Computed values

| Compound | Space group | System | Theory | Remark | Result | experimental value |
|---|---|---|---|---|---|---|
| AgCo | P-6m2 | - | MACE-MPA-0 (machine-learned potential) | - | bulk modulus 135 GPa | - |
| bismuth ruthenium iron oxide Bi2RuFeO6 | R3 | +0.8% equibiaxial strain in (0001) | PBE | - | density of electronic states g(E) within roughly 0.2 eV on either side of the Fermi level 0.735 states/eV per atom; spin polarization around the Fermi energy 26.80 %; maximum local spin moment 3.683 μB; E(ε) − E(0) 1.133 meV per atom; average in-plane stress (tensile positive) 1.764 GPa | - |
| aluminum nitride AlN | - | +1% equibiaxial strain in (0001) | MEAM (force field) | - | V/N 10.5 Å^3/atom | unstrained AlN (P63mc): volume = 10.43 Å³/atom (diffraction) |
| HfZr3CN3 | R3m | - | PBE | - | formation enthalpy -1.58 eV per atom | - |
| MoCrC2S2 | P2/m | - | PBEsol | - | density of electronic states g(E) within roughly 0.2 eV on either side of the Fermi level 0.495 states/eV per atom | - |
| Ru11Mo | Pmm2 | +3% uniaxial strain along [100] | PBE | - | longest Ru–neighbour distance in the first coordination sphere 2.812 Å; mean transverse strain ε_trans -0.715 % | - |
| half-Heusler ZrCoBi | - | +4.5% (110) biaxial strain, out-of-plane dimension fixed | PBE | - | hole effective mass m_h* harmonically averaged over directions 0.363 m0; E(ε) − E(0) 61.20 meV per atom; average in-plane stress (tensile positive) 9.834 GPa | - |
| ZnSeO3 | Pbca | [100] axis strained uniaxially by +0.75% | PBEsol | - | unit-cell parameter a 6.241 Å; b-axis length 11.93 Å; c lattice constant 7.251 Å; crystallographic density D_x 4.732 g/cm³; average nearest-neighbour interatomic distance 1.778 Å; shortest Se–neighbor distance in the first coordination shell 1.713 Å | ZnSeO3 (Pbca): a = 6.225, b = 11.976, c = 7.188 Å (diffraction, on the paper's own axes); unstrained ZnSeO3 (α): density = 3.94 g/cm³ |
| indium aluminum nitride InAlN2 | I-42d | - | LDA | - | calculated minimum direct band gap 1.719 eV | Al0.5In0.5N (alloy, wurtzite, P63mc): optical gap = 2.56 eV (film, sputtered on sapphire, degenerate n-type 10^20-10^21 cm-3, Burstein-Moss shifted) |
| hafnium tungsten oxide HfWO5 | Pm | -3% (010) biaxial strain, out-of-plane dimension fixed | PET-OMat-S (machine-learned potential) | - | E(ε) − E(0) 33.72 meV per atom; average in-plane stress (tensile positive) -12.82 GPa | - |
| W2V2S7Te | P3m1 | - | PBE+D3(BJ) | - | magnetization M 0.13 Bohr magnetons per atom | - |
| GeSi2N4 | Pm | -1% equibiaxial strain in (100) | GFN1-xTB (tight binding) | - | V/N 11.7 Å^3/atom | - |
| 2H-SiC | P6_3mc | [1-100] axis strained uniaxially by -2% | LDA | - | V/N 10.1 Å^3/atom | unstrained SiC (P63mc): volume = 10.34 Å³/atom (diffraction) |
| rubidium copper bismuth fluoride Rb2CuBiF6 | P4/mmm | - | PET-MAD-S 1.6 (machine-learned potential) | - | VRH shear modulus G 19.10 GPa; VRH Young's modulus 49.75 GPa; elastic stiffness c11 126.8 GPa; elastic stiffness c12 29.36 GPa; elastic stiffness c13 22.69 GPa; elastic stiffness c33 38.38 GPa | - |
| InY2AlN4 | P3m1 | P3m1 order with 10% unlike pairs | LDA | doubtful: it includes the strain energy of another functional's geometry | energy per atom referenced to the P3m1-ordered phase with 40% unlike pairs -12.69 meV per atom | - |
| TiSiO4 | F-43m | - | PBE | doubtful | hole effective mass m_h* harmonically averaged over directions 1.616 m0 | - |